DFT results

Fe1 Ni2 O3 in P$\bar{3}$m1, trigonal, (10$\bar{1}$0) biaxial strain, ε = +1.6%
functional: GGA-PBEsol
remark: not the ground state; doubtful
net magnetization: 1.2 μ_B/atom

ordered In$_2$S$_{1.5}$Te$_{1.5}$ in Cm, monoclinic, (100) biaxial strain, ε = -1%
functional: PBE+D3(BJ)
cell length a: 19.28 Å
cell length b: 3.994 Å
cell length c: 6.949 Å
ρ$_{calc}$: 5.875 g/cm³
average nearest-neighbor distance ⟨d$_{NN}$⟩: 2.612 Å
shortest bond length from S to its first coordination sphere: 2.466 Å

Nb2 O6 Pb1 Sr1 in P4/mmm, tetragonal
functional: SevenNet-l3i5 (machine-learned potential)
lowest ω$_{opt}$(Γ) (< 0 if imaginary): 34.46 1/cm

GeSb2P2I2 in R3m
functional: PET-MAD-S 1.6 (machine-learned potential)
volume: 28 Å³/atom

LiZnSb in P63mc, +2.4% uniaxial strain along [010], other dimensions held
functional: AM05+U
electron effective mass m*: 0.31 m_0

Ge1 Pb1 S1 Te1 in R3m, rhombohedral
functional: GGA-PBE
remark: doubtful: it includes the strain energy of another functional's geometry
formation energy per atom: -0.3 eV/atom

Al1 F6 Li1 Mg1 in P$\bar{3}$1c, trigonal
functional: SevenNet-0 (machine-learned potential)
bulk modulus B$_0$: 80 GPa

Nb2MoVO8 in Pm, +2% uniaxial strain along [100]
functional: GGA-PBEsol
maximum distance from Nb to its first-shell neighbors: 2.076 Å
average Poisson strain: -0.829 %

rock-salt ZrC in Fm-3m
functional: CHGNet 0.3.0 (machine-learned potential)
volume: 13 Å³/atom
measured: volume 12.98 Å³/atom (298 K, diffraction)

Cs2ClBr in P4/mmm
functional: DFT-LDA
volume: 34 Å³/atom

ordered Si$_{0.5}$Ge$_{0.25}$Sn$_{0.25}$ in R3m, rhombohedral, (0001) biaxial strain, ε = -2.4%
functional: GGA-PBEsol
DOS within ~0.2 eV of E$_F$: 0.137 states/eV per atom
energy relative to the unstrained structure: 13.54 meV per atom
mean biaxial stress (tension positive): -3.648 GPa

Ni1 Pd1 Si2 in P2$_1$/m, monoclinic
functional: LAK
remark: doubtful: it includes the strain energy of another functional's geometry
formation energy per atom: -0.3 eV/atom

Rh3Pb2Se2 in R-3m
functional: SevenNet-0 (machine-learned potential)
volume: 21 Å³/atom

ordered Ge$_{0.5}$Si$_{0.5}$O$_2$ in C2, monoclinic, C2 ordered phase, 75% dissimilar pairs
functional: SevenNet-l3i5 (machine-learned potential)
volume: 16 Å³/atom

Ru2 Si2 Y1 in I4/mmm, tetragonal
functional: r²SCAN
volume: 17 Å³/atom

germanium-I
functional: GFN1-xTB (tight binding)
polycrystalline shear modulus in the Voigt-Reuss-Hill approximation: 32.80 GPa
Young's modulus E in the Hill approximation: 85.02 GPa
single-crystal elastic constant C11: 104.0 GPa
single-crystal elastic constant C12: 52.16 GPa
single-crystal elastic constant C44: 38.42 GPa
Poisson's ratio from the Hill-averaged bulk and shear moduli: 0.296
measured: shear modulus 55 GPa (polycrystal, 298 K), Young's modulus 132 GPa, C11 129 GPa (cubic, single crystal, 298 K), C12 48.3 GPa (single crystal, 298 K, adiabatic), C44 67.7 GPa (diamond structure, 298 K), Poisson's ratio 0.278 (close to -s12/s11, cube-axis value)

Hf1 S6 Ta1 V1 in P3m1, trigonal, +2% strain applied along the [1$\bar{1}$00] axis
functional: PBE+D3(BJ)
net magnetization: 0.1 μ_B/atom

Al1 In5 Li6 in P3m1, trigonal
functional: DFT-LDA
DOS within ~0.4 eV of E$_F$: 0.188 states/eV per atom

cubic spinel CuRh$_2$O$_4$
functional: GGA-PBEsol
cell length a: 8.479 Å
ρ$_{calc}$: 7.265 g/cm³
average nearest-neighbor distance ⟨d$_{NN}$⟩: 2.006 Å

Ge2 Se1 Sn1 Te2 in P3m1, trigonal, +1.8% [0001]/[1$\bar{1}$00] shear strain
functional: r²SCAN
calculated minimum direct band gap: 0.310 eV

In1 N3 Sc1 Y1 in Cm, monoclinic, +1.5% [001]/[010] shear strain
functional: DFT-LDA
electron effective mass m*: 0.35 m_0

Bi1 S3 Sb1 in R3m, rhombohedral
functional: PET-OMAD-S+D3(BJ) (machine-learned potential)
remark: without LO-TO splitting
highest-frequency Γ mode without LO–TO splitting: 282 1/cm

C1 N1 Zr3 in R$\bar{3}$, rhombohedral, (0001) biaxial strain, ε = -1%
functional: PW91
DOS within ~0.2 eV of E$_F$: 0.717 states/eV per atom

ordered CdS$_{0.5}$Se$_{0.5}$ in C2, monoclinic
functional: Stillinger-Weber (force field)
energy per atom referenced to the I212121 atomic arrangement: 0.535 meV per atom